Calculated properties

SOGGA11 run on BaCrF6 [R-3m], at 4 GPa finished: total magnetic moment per atom = 0.25 μB per atom
r2SCAN run on HfCrN [P4/nmm] finished: electronic density of states near the Fermi level (within about 0.2 eV) = 0.491 states/eV per atom
PBEsol run on Sr2AuBiO6 [C2/m], +1.6% biaxial strain in the (010) plane finished: ΔE vs. the undeformed cell = 3.389 meV per atom, mean in-plane normal stress in the tension-positive convention = 2.241 GPa
DSH run on Ge2ZrTiO8 [Cmm2], on the lattice of Hf2ZrTiO8 finished: calculated Eg (direct) = 4.168 eV
PBEsol run on Ba2BeN2 [I4/mmm], -0.75% uniaxial strain along [100] finished: ΔE vs. the undeformed cell = 0.343 meV per atom, σ (uniaxial, tension positive) = -0.654 GPa
r2SCAN run on Li2PbGeS4 [I-42m] finished: calculated energy band gap = 2.63 eV [observed: band gap 2.41 eV]
rVV10 run on As2S2Te [R3m], on the lattice of Sb2S2Te finished: lowest ω_opt(Γ) (< 0 if imaginary) = -132.9 cm^-1
PBEsol run on Ca2MgO3 [P-3m1] finished: mean electronic dielectric constant ε∞ = 3.769, long-wavelength index of refraction (isotropic average) = 1.942, birefringence Δn (ne − no) = -0.003
PET-MAD-S 1.6 (machine-learned potential) run on CsLiHgTe2 [I-4m2] (remark: without LO-TO splitting) finished: highest phonon wavenumber at q = 0 (without LO–TO splitting) = 256 cm^-1
HSE06+D3 run on AuCOBr [Pmn2_1], on the lattice of CuCOBr (remark: without LO-TO splitting) finished: highest phonon wavenumber at q = 0 (without LO–TO splitting) = 2202 cm^-1
r2SCAN run on BAl2N3 [Cc], -2% biaxial strain in the (100) plane finished: total (electronic + ionic) dielectric constant = 8.7
MACE-MPA-0 (machine-learned potential) run on MgAg2SiTe4 [I-42m], -2% biaxial strain in the (100) plane finished: mean atomic volume = 31.9 Å³ per atom
r2SCAN run on Ag2S3 [Fdd2] finished: ρ = 4.976 g cm⁻³, avg. NN distance rNN = 2.389 Å, lattice parameter a = 11.54 Å, unit-cell edge length b = 14.26 Å, cell length c = 5.064 Å, mean interatomic distance between sulfur and its 2 nearest neighbouring atoms = 2.400 Å
vdW-DF2 run on MgTa2C [R3m] (remark: doubtful: it includes the strain energy of another functional's geometry) finished: enthalpy of formation = -0.26 eV per atom
r2SCAN run on FeNiCu2 [P4mm] finished: enthalpy of formation = 0.03 eV per atom
PBEsol run on PbCuAgGeS3Se [P1] finished: lowest ω_opt(Γ) (< 0 if imaginary) = 35.81 cm^-1, mean electronic dielectric constant ε∞ = 10.58, long-wavelength index of refraction (isotropic average) = 3.252
r2SCAN run on TiPdGe [P-62m], +3.6% biaxial strain in the (0001) plane, other dimensions held finished: avg. NN distance rNN = 2.629 Å, distance from germanium to the closest atom in its first coordination shell = 2.546 Å, first-shell Ge bond distance (max.) = 2.790 Å
HSE06 run on BaCdCu2P2 [P-3m1] finished: enthalpy of formation = -0.49 eV per atom
PBEsol run on LaRh2PtB [P4/mmm], on the lattice of YRh2PtB finished: electronic density of states near the Fermi level (within about 0.2 eV) = 0.163 states/eV per atom
r²SCAN+rVV10 run on Al4As3Sb [Pmm2] finished: mean atomic volume = 24.2 Å³ per atom
HSE06+D3 run on ICl3 [P-1] finished: mean atomic volume = 33.6 Å³ per atom [observed: volume 29.24 Å³/atom (123 K, diffraction)]
PBEsol run on BaZnO2 [Cmcm], -1.5% biaxial strain in the (001) plane finished: mean atomic volume = 15.0 Å³ per atom [observed: unstrained BaZnO2 (P3121): volume 17.00 Å³/atom (diffraction)]
optB88-vdW run on CdI2-type SiS2 [P-3m1], +1% uniaxial strain along [11-20], other dimensions held finished: lowest ω_opt(Γ) (< 0 if imaginary) = 223.1 cm^-1
r²SCAN+rVV10 run on ordered Ge0.25Sn0.75O [Amm2] finished: enthalpy of formation = -1.34 eV per atom